First-principles data

Cs$_5$CuO$_2$Te [P4/mmm], at p = 1.5 GPa by r²SCAN => volume strain ε$_V$ -6.315 %
MgPt$_2$Ni [Cmmm], strained +4.5% in shear between [010] and [100] by r²SCAN+SOC => magnetic moment 0.26 μ_B/atom
BaPtBiO$_6$ [P312], -0.5% strain applied along the [11$\bar{2}$0] axis by r²SCAN => a 5.451 Å, unit cell dimension c 5.769 Å, theoretical density 7.159 g/cm3, average nearest-neighbor distance 2.068 Å, d$_{min}$(Ba–first shell) 2.682 Å, maximum first-shell bond length around barium 2.687 Å
WCo3Al2 [P4/mmm], -1.5% biaxial strain in the (001) plane by PET-OMat-S (machine-learned potential) => lowest zone-center optical phonon frequency (negative if imaginary) 123.7 1/cm
rhombohedral ordered SnS₀.₂₅Se₀.₂₅Te₀.₅ [R3̄m, no. 166], 1.5 GPa by r²SCAN => atomic volume 28.1 Å^3/atom
MgZn3Se4 [P3m1] by DFT-LDA => formation energy per atom -0.79 eV per atom
Ba$_2$Sb [Fm$\bar{3}$m] by GGA-PBEsol => stiffness matrix element C44 6.51 GPa, Poisson's ratio (Voigt–Reuss–Hill average) 0.351, longitudinal sound speed in the polycrystalline material 2.800 km/s, polycrystalline shear wave velocity 1.341 km/s, θ$_D$ from elastic constants 126.6 K
Ba$_2$Ag$_2$Bi$_2$Se$_5$S [Pm] by PBEsol+D3 (remark: doubtful: it includes the strain energy of another functional's geometry) => energy of mixing ΔE$_{mix}$ (reference states: BaAgBiSe$_3$ and BaAgBiS$_3$, both in space group P21/m) 3.244 meV atom⁻¹
BaSr$_2$In$_4$O$_9$ [R32] by r²SCAN (remark: doubtful: two programs disagree under PBEsol) => mean Ba–neighbor distance (3 nearest neighbors) 2.627 Å
NaHS (sodium sulfhydrate) [P2$_1$/m] by r²SCAN+D3(BJ) => atomic volume 16.4 Å^3/atom
CsBaSrO$_6$I [R3] by HSE06+BSE => binding energy of the lowest Q = 0 exciton 1.496 eV, refractive index at 589 nm including excitonic effects 1.873
Na2GeMoN4 [I-4], +1.6% uniaxial strain along [001], other dimensions held by r²SCAN => total energy per atom referenced to zero strain 1.147 meV atom⁻¹, uniaxial normal stress (compression negative) 1.624 GPa
Pt8Pd [I4/mmm] by GGA-PBEsol => B$_0$ 280 GPa
SrHg$_2$Ga$_2$ [I4/mmm] by HSE12s => density of states N(E) averaged over approximately E$_F$ ± 0.2 eV 0.378 states/eV per atom
ferruccite (sodium borofluoride) by PBE0 => calculated direct band gap 11.27 eV
BaTiS$_3$ (barium titanium trisulfide) [C2/m] by HSE => atomic volume 23.4 Å^3/atom; vs experimental value: BaTiS3 (P63/mmc): volume 22.92 Å³/atom (diffraction)
TiSi$_3$C$_4$ [Pmm2], (001) in-plane biaxial strain of +1% by DFT-LDA => atomic volume 10.8 Å^3/atom
Ni$_2$As [Fm$\bar{3}$m] by HSE => calculated E$_{gap}$ 0.00 eV
Ba$_2$CrO$_4$ [I4/mmm] by GGA-PBEsol (remark: without LO-TO splitting) => highest Γ-point phonon frequency 481 1/cm
Ag$_5$Sn [C2] by HSE (remark: doubtful: this method may have relaxed the cell to another structure than the given one) => density of states N(E) averaged over approximately E$_F$ ± 0.2 eV 0.226 states/eV per atom
Nb4CuGa [I422] by MACE-MPA-0 (machine-learned potential) => formation energy per atom -0.10 eV per atom
SbFeO$_3$ [Pm] by r²SCAN (remark: not the ground state) => maximum site-projected spin moment 3.847 Bohr magnetons
Nb$_4$Ru [R$\bar{3}$m] by rev-vdW-DF2 => atomic volume 17.1 Å^3/atom
Na$_2$HgBrCl$_3$ [Amm2] by DFT-LDA (remark: doubtful) => hole conductivity effective mass (directional harmonic mean) 1.328 m0